Computed values

ordered Sc$_2$Se$_{0.5}$S$_{2.5}$, neutral S monovacancy (site 1 of 5) in a sheet, vs. pure elements, 30 atoms/cell by optB88-vdW (remark: doubtful: it includes the strain energy of another functional's geometry) => E$_{form}$ 3.65 eV
ordered InSe$_{0.5}$S$_{0.5}$ in P$\bar{6}$m2, Sb substituting for Se, x_Sb = 25% by HSE06 (remark: doubtful) => net spin magnetization integrated over the cell 0.000 μB, max. atomic spin moment m$_s$ 0.000 μB
KO$_3$Cl, (010)-oriented film, ~8 Å thick by HSE06@PBE => ionization energy 7.75 eV
Ga$_{13}$C$_2$ in R$\bar{3}$m, (11$\bar{2}$0) slab, 7.6 Å slab by PBEsol => surface energy σ 1.04 J/m2
tetragonal strontium titanium oxide in I4/mcm, (100) slab, 8.3 Å slab by r²SCAN+D3(BJ)-ATM => calculated bandgap 2.85 eV [measured: SrTiO3 (perovskite, I4/mcm): band gap = 3.25 eV (single crystal, 8 K, time-gated photoluminescence)]
ordered W$_{0.5}$Mo$_{0.5}$O$_3$ in Pm, Ta substituting for W, 1 of 4 replaced by rVV10 => lattice parameter a 3.895 Å, lattice parameter b 3.757 Å, c-axis length 7.285 Å, average distance from the dopant site to its 5 nearest neighbors 1.962 Å, relative variation of the volume per atom 0.666 %
RuC2 in Pmmn by PBEsol => softest optical mode frequency at q = 0 (negative if unstable) 125.9 cm-1
AlGa$_2$InO$_6$ in R3, neutral In monovacancy, vs. pure elements, 40 atoms/cell by PBE (remark: doubtful: it includes the strain energy of another functional's geometry) => E$_{form}$ 7.18 eV
In$_4$AsPO$_{10}$ in P1, neutral In monovacancy (site 4 of 4), vs. pure elements, 32 atoms/cell by r²SCAN+D4 => E$_{form}$ 5.58 eV
theta-aluminium oxide in C2/m by PBE (remark: doubtful: it includes the strain energy of another functional's geometry) => formation energy -3.01 eV/atom [measured: Al2O3 (α, R-3c): formation enthalpy = -1669.8 kJ/mol (298 K)]
hexagonal tungsten silicide, (11$\bar{2}$0) slab, 9.9 Å slab by PBEsol => average distance from each atom to its closest neighbor 2.523 Å, geometric slab thickness excluding atomic radii 9.361 Å, minimum atomic pair distance r$_{min}$ 2.456 Å
WNiSrBaO$_6$ in F$\bar{4}$3m, Cs substituting for Ba, 1 of 4 replaced by PBEsol => lattice parameter a 7.935 Å, average distance from the dopant site to its 12 nearest neighbors 2.874 Å, relative variation of the volume per atom 0.164 %